Simulation summary

## trigonal InBNAs [P3m1], in the GaBNAs lattice
rev-vdW-DF2 results
remark: doubtful
density of states within about 0.2 eV of the Fermi level: 0.312 states/eV per atom
mean Fermi velocity: 8.113 10⁵ m/s

## trigonal Be3CdS3Se [P3m1]
GGA-PBEsol results
hole mass (harmonic mean over directions): 0.692 m_e
shear modulus (Hill average): 40.41 GPa
Young's modulus (Hill average): 103.4 GPa
elastic constant C11: 127.6 GPa
elastic constant C12: 47.74 GPa

## monoclinic VTaO5 [P21/m], biaxially strained by +1.2% in the (001) plane
GGA-PBEsol results
volume: 13.1 Å³/atom
experiment: unstrained VTaO5 (Pnma): volume = 16.19 Å³/atom (diffraction)

## monoclinic TiSi2O6 [C2], uniaxially strained by -0.8% along [010]
GGA-PBEsol results
hole mass (harmonic mean over directions): 2.748 m_e

## AlVC2 [P63mc]
LDA results
energy of formation: 0.17 eV/atom

## trigonal Cd2PI [P3m1]
GGA-PBEsol results
remark: without LO-TO splitting
top optical phonon: 300 cm-1

## SbGa3O6 [R3]
GGA-PBEsol results
mean electron mass: 0.55 m_e

## monoclinic Sn2AlAgLi4 [C2/m]
revPBE results
volume: 20.4 Å³/atom

## tetragonal CuLaOSe [P4/nmm]
HSE results
calculated smallest direct gap: 2.739 eV
experiment: band gap = 2.8 eV (ZrCuSiAs type)

## trigonal Si6GeC5 [P31m], uniaxially strained by -1.5% along [11-20]
r²SCAN results
remark: doubtful
mean electron mass: 0.31 m_e

## tetragonal TaScO4 [P-4m2]
GGA-PBEsol results
volume: 10.4 Å³/atom

## rhombohedral SnCs2Br3I3 [R3m], biaxially strained by +2% in the (11-20) plane
LDA results
calculated band gap: 0.47 eV
experiment: unstrained SnCs2Br3I3 (cubic, Fm-3m): band gap = 1.43 eV

## tetragonal ordered Cd0.8Hg0.2Se [I-4m2], biaxially strained by +3% in the (100) plane
HSE results
calculated band gap: 0.88 eV

## trigonal Al3As2Sb [P3m1], biaxially strained by -0.5% in the (0001) plane
LDA results
volume: 24.1 Å³/atom

## rock-salt GaN [Fm-3m]
r2SCAN+D3(BJ) results
volume: 9.4 Å³/atom
experiment: GaN (P63mc): volume = 11.52 Å³/atom (diffraction)

## gamma-CuI [F-43m], -2% biaxial strain in the (111) plane
GGA-PBE results
volume: 27.8 Å³/atom
experiment: unstrained CuI (F-43m): volume = 27.74 Å³/atom (diffraction)

## hexagonal LuBe2N2Cl [P-6m2]
HSE06@PBE results
calculated band gap: 2.17 eV

## tetragonal Nb2SrBaO6 [P4/mmm], external pressure of 20 GPa
GGA-PBEsol results
density of states within about 0.2 eV of the Fermi level: 0.221 states/eV per atom

## orthorhombic Pt2Ru [Immm]
r²SCAN results
density of states within about 0.2 eV of the Fermi level: 1.532 states/eV per atom
mean Fermi velocity: 3.462 10⁵ m/s

## Nb2CN [R-3m], +0.8% uniaxial strain along [0001]
GGA-PBE results
lattice constant a: 3.148 Å
lattice constant c: 15.62 Å
density: 7.869 g/cm³
mean distance to the nearest neighbour: 2.208 Å
shortest distance from Nb to its first shell of neighbours: 2.179 Å
longest distance from Nb to its first shell of neighbours: 2.295 Å

## trigonal HfSi3C4 [P3m1]
r2SCAN+rVV10 results
remark: doubtful: it includes the strain energy of another functional's geometry
energy of formation: -0.25 eV/atom

## orthorhombic TaZrHf2Si4 [Pmm2]
GGA-PBEsol results
volume: 16.9 Å³/atom

## orthorhombic Ir2RuWO8 [Cmmm], biaxially strained by -1% in the (100) plane
MACE-MPA-0 (machine-learned potential) results
volume: 11.2 Å³/atom

## monoclinic AlCuK4F8 [C2/m], biaxially strained by -1% in the (001) plane
GGA-PBEsol results
lattice constant a: 13.87 Å
lattice constant b: 3.787 Å
lattice constant c: 8.638 Å
density: 3.071 g/cm³
mean distance to the nearest neighbour: 2.112 Å
shortest distance from K to its first shell of neighbours: 2.469 Å